DFT results

crystal; space group; method; remark; volume [Å³/atom]; experiment
C2SiTi4; Cmcm; r2SCAN; -; 12.7; -
indium tin telluride (In4SnTe5); I4/mmm; r2SCAN; -; 30.7; -
zirconium zinc nitride (Zr3ZnN); Cmcm; PBEsol; -; 16.6; -
Co4NiPt3Ti4W4; Immm; r2SCAN; -; 13.8; -
intermetallic CoPt2Al4; R-3m; LDA; -; 14.3; -
rock-salt MgO; -; HSE06; -; 9.3; volume 9.34 Å³/atom (diffraction)
intermetallic Hf3Zr3Fe8In2; Cm; HSE06; -; 15.2; -
tin cadmium mercury selenide (Sn2CdHgSe4); Pm; BEEF-vdW; -; 34.6; -
intermetallic Mg3AuAg2; P4/mmm; r2SCAN; -; 17.8; -
intermetallic CaPtAl4; Cmcm; PBEsol; -; 18.5; -
hafnium molybdenum sulfide (HfMo2S6); P-31m; rev-vdW-DF2; -; 18.6; -
AlB2-type Si2Y; -; r2SCAN; -; 19.1; volume 17.71 Å³/atom (diffraction)
2H-AlAuO2; -; SevenNet-l3i5 (machine-learned potential); -; 11.5; -
intermetallic FePdNi4; C2/m; PET-OMat-S (machine-learned potential); -; 11.7; -
intermetallic SrAu2Cu; R-3m; SevenNet-l3i5 (machine-learned potential); -; 23.3; -
Cd4MgS3SeTe; Pm; PBEsol; -; 26.7; -
PbO2; I4/m; r2SCAN; -; 17.8; PbO2 (P42/mnm): volume 13.87 Å³/atom (diffraction)
SrMgZn; P-6m2; r2SCAN; -; 29.2; -
magnesium cobalt arsenide (MgCo2As2); Fmmm; PBEsol; -; 14.8; -
calcium zinc platinum germanide (CaZnPtGe2); I-4m2; r2SCAN; -; 18.6; -
Cu3TaNbO8; P1; SevenNet-0 (machine-learned potential); not the ground state; 12.2; -
Nb4SbSe8; F-43m; r2SCAN+D3(BJ); -; 23.1; -
Mg2Pt2ZnIn; P-4m2; r2SCAN; -; 19.8; -
intermetallic Rb2CdSn; Cmcm; PET-OMAD-S (machine-learned potential); -; 40.2; -
iridium platinum germanide (IrPtGe2); P21/m; PBEsol; -; 15.8; -
barium bismuth oxide (Ba5Bi2O2); C2/m; MACE-MPA-0+D3(BJ) (machine-learned potential); -; 34.6; -
strontium tungsten oxide (SrWO4); I41/amd; HSE06; -; 17.1; -
rubidium lutetium oxide (RbLuO2); P63/mmc; r2SCAN; -; 16.2; RbLuO2 (R-3m): volume 15.98 Å³/atom (diffraction)
Cd2Mg2Se3Te; R3m; HSE06; -; 29.2; -
intermetallic WCo; P63/mmc; SevenNet-0 (machine-learned potential); -; 13.3; -
zirconium palladium platinum germanide (Zr2PdPtGe2); Pmc21; MACE-MPA-0 (machine-learned potential); -; 17.4; -
H2ILa; P-3m1; r2SCAN+D3(BJ)+SOC; -; 20.8; -